Al replacing Ga (site 2 of 2) in monoclinic In2GeGa2Te5 (Cm, #8) (1 out of 6) was studied in r²SCAN, where its electronic DOS in a window of about ±0.4 eV centered on the Fermi energy equals 0.342 states/eV per atom.
A neutral Al vacancy (next to 6 Al, 3 Co and 3 Ni) in Co2NiAl3 (P3m1) (54-atom cell) was studied in GGA-PBEsol, where its electronic DOS in a window of about ±0.4 eV centered on the Fermi energy equals 0.714 states/eV per atom, its spin polarization near EF equals -35.59 %, its net magnetic moment of the simulation cell (spin only) equals 22.27 μ_B and its maximum spin magnetic moment on a single atom equals 1.524 μ_B.
Pd2Ni2GeSi (P4mm) was studied in GGA-PBEsol, where its electronic DOS in a window of about ±0.4 eV centered on the Fermi energy equals 0.206 states/eV per atom.
Measurements on Co2B (I4/mcm) find an ordered moment of 0.81 μB (single crystal, for Co, magnetometry). tetragonal dicobalt boride (I4/mcm, #140) was studied in MGGAC, where its electronic DOS in a window of about ±0.4 eV centered on the Fermi energy equals 0.579 states/eV per atom, its spin polarization near EF equals -59.96 % and its maximum spin magnetic moment on a single atom equals 1.480 μ_B.
Within GGA-PBEsol, a neutral Sr vacancy (9-fold site) in orthorhombic Sr3Cu2Ge3 (Cmcm, #63) (supercell of 32 atoms) (remark: doubtful: it relaxed to a cell whose proportions differ from the given one's by over 8%) is found to have an electronic DOS in a window of about ±0.4 eV centered on the Fermi energy of 0.484 states/eV per atom.
Within HSE06+D3(BJ), Fe replacing Cu in trigonal CuAs2Se (P3m1, #156) (1 out of 9) is found to have an electronic DOS in a window of about ±0.4 eV centered on the Fermi energy of 0.334 states/eV per atom, a spin polarization near EF of 11.82 %, a net magnetic moment of the simulation cell (spin only) of 3.245 μ_B and a maximum spin magnetic moment on a single atom of 3.608 μ_B.
A neutral Zr vacancy in trigonal ZrSnS2Te2 (P-3m1, #164) (supercell of 24 atoms) was studied in r²SCAN+D3(BJ), where its electronic DOS in a window of about ±0.4 eV centered on the Fermi energy equals 0.229 states/eV per atom.
S replacing P in orthorhombic Ba2P (Cmce, #64) (1 out of 8) was studied in HSE, where its electronic DOS in a window of about ±0.4 eV centered on the Fermi energy equals 0.485 states/eV per atom.
Within r²SCAN, orthorhombic Zr6Co6Li2Ni (Immm, #71) is found to have an electronic DOS in a window of about ±0.4 eV centered on the Fermi energy of 0.835 states/eV per atom and a mixing energy relative to Zr2Co2Li and Zr2Co2Ni in the Immm structure of -2.433 meV/atom.
In replacing Ge (next to 3 Ge and 1 Sn) in monoclinic ordered Sn0.6Ge0.4 (Cm, #8) (1 out of 12) was studied in HSEsol, where its electronic DOS in a window of about ±0.4 eV centered on the Fermi energy equals 0.128 states/eV per atom.
A neutral La vacancy in LaRhSiN (P4/nmm) (32-atom cell) was studied in HSE, where its electronic DOS in a window of about ±0.4 eV centered on the Fermi energy equals 0.265 states/eV per atom.
monoclinic Ta2W3Mo2 (C2/m, #12) was studied in LDA, where its electronic DOS in a window of about ±0.4 eV centered on the Fermi energy equals 0.549 states/eV per atom.